mBEEF run on NY2 in R-3m finished: computed bandgap energy = 0.00 eV
DD-r2SCANH run on Ac2O3 in P-3m1, under 16 GPa pressure finished: computed bandgap energy = 5.98 eV
hybrid DFT (HSE06) run on Ca4NPTe in Cmcm finished: computed bandgap energy = 1.54 eV
hybrid DFT (HSE06) run on chalcopyrite MgSiAs2 in I-42d, +1.6% biaxial strain in the (100) plane finished: computed bandgap energy = 1.94 eV [lab value: unstrained MgSiAs2 (I-42d): band gap = 1.83 eV]